First-principles data

| Compound | Space group | Case | Functional | Remark | Result | experiment |
|---|---|---|---|---|---|---|
| tetragonal Cu2Sb | P4/nmm | Pb_{Sb}, substitution level 1/8 | AM05 | - | N(E) within ~0.4 eV of EF 0.300 states/eV per atom | - |
| B20 MnSi(0 0 1) surface | - | 8.9 Å thin film | r2SCAN+rVV10 | doubtful | electron work function 4.51 eV | - |
| CoB | Pnma | (010) surface, 6.1 Å film | GGA-PBEsol | - | average nearest-neighbor distance 1.922 Å; z_max − z_min of the slab's atomic positions 4.486 Å; closest atom–atom distance 1.799 Å | - |
| monoclinic InTe | C2/m | - | GGA-PBEsol | - | closest atom–atom distance 2.824 Å | - |
| cubic LiPdAl2 | Fm-3m | - | r²SCAN | - | length of lattice vector a 6.059 Å | a = 6.046 Å (diffraction) |
| monoclinic NaSbO2 | C2/c | neutral V_{O}, relative to the pure elements, supercell of 32 atoms | LAK | doubtful: it includes the strain energy of another functional's geometry | defect formation energy 4.15 eV | - |
| Cs4SnTeS3 | R3m | - | PET-OMAD-S (machine-learned potential) | - | enthalpy of formation -0.96 eV per atom | - |
| tetragonal TlInTe2 | I4/mcm | - | HSE06 | - | computed band-gap energy 0.98 eV | band gap 0.86 eV (indirect) |
| wurtzite MgTe(10-10) surface | - | 4.0 Å thin film | HSE06@PBE | - | computed band-gap energy 3.67 eV | bulk MgTe (β, wurtzite, P63mc): band gap 3.49 eV (direct) |
| hexagonal Hf4AlN3 | P6_3/mmc | neutral V_{Hf} (6-fold site), 48-atom host supercell | GGA-PBE | - | mean outward relaxation of the nearest neighbours around the defect 0.089 Å; maximum displacement of a host atom from its unrelaxed position 0.098 Å | - |
| SiGe | R-3m | neutral Ge vacancy, 64-atom cell | GGA-PBEsol | - | mean outward relaxation of the nearest neighbours around the defect -0.380 Å; maximum displacement of a host atom from its unrelaxed position 0.461 Å | - |
| rhombohedral BaTiO3 | R3m | - | rSCAN | - | computed widest gap in the density of states around EF 2.694 eV; computed gap between the highest occupied and lowest unoccupied levels 2.694 eV | BaTiO3 (perovskite, P4mm): band gap 3.3 eV (approximate) |
| CoZn | P6/mmm | - | PET-OMat-S (machine-learned potential) | - | softest optical mode frequency at q = 0 (negative if unstable) 47.08 cm⁻¹ | - |
| orthorhombic LaSbO4(0 1 0) surface | Pbcn | 6.5 Å thin film | HSE06@PBE | - | computed direct gap Eg,dir 4.392 eV | - |
| β-Si3N4 | P63/m | (0001) surface, 5.9 Å film | LDA | - | surface energy per unit area 3.17 J/m² | Si3N4 (phase not stated): mean surface energy 1.8 J/m² (clean powder) |
| Sn2SSe3 | Cm | sheet, 2 layers | PBEsol+D3 | doubtful | conduction-band effective mass 0.31 m0 | - |